DFT results

Crystal	Symmetry	Case	Functional	VBM depth below vacuum [eV]	experiment
plumbous bromide	-	freestanding sheet	LDA	7.05	-
tin(II) oxide	-	freestanding sheet	LDA	5.77	-
Ga2Al3NP4	Cm	(010) surface, 7.4 Å film	HSE06@PBE	6.05	-
trirutile-type MgBi2O6(1 0 0) surface	-	4.9 Å film	r2SCAN	8.13	-
hafnium zirconate(1 1 0) surface	I41/a, No. 88	5.4 Å film	PBEsol	5.29	-
CdHg2Te3	-	(010)-cut slab, about 14 Å thick ({110} on the underlying cubic axes), with S for the outermost Te	r2SCAN	5.45	-
rutile titanium(IV) oxide(1 1 0) surface	-	13.0 Å film	PBEsol+U	7.28	ionisation energy = 8 eV ((110) face)
silver(I) nitrite	Imm2, No. 44	freestanding sheet, 1 layer	HSE06@PBE	7.29	-
GaAl2PAs2(11-20) surface	P3m1, No. 156	7.9 Å film	LDA	5.55	-
Sr2ZrTiO6(1 0 0) surface	I4/m, No. 87	8.4 Å film	B3LYP	7.13	-
MgZnO2(11-20) surface	P3m1, No. 156	4.9 Å film	HSE06@PBE	7.14	-
SnSi2Ge3	I-4m2	(100) surface, 4.0 Å film, hydrogen-capped	PBEsol	4.67	-
GeSi4(1 0 0) surface	C2/m, No. 12	16.9 Å film, hydrogen-capped	PBEsol	4.63	-
HfZrSe4(1 0 0) surface	I-4m2, No. 119	5.3 Å film	PBEsol	5.84	-
HfTiO4	I-4m2	(100) surface, 3.9 Å film	r2SCAN	7.54	-
t-zirconium(IV) oxide(1 0 0) surface	-	9.1 Å film	PBE	5.07	-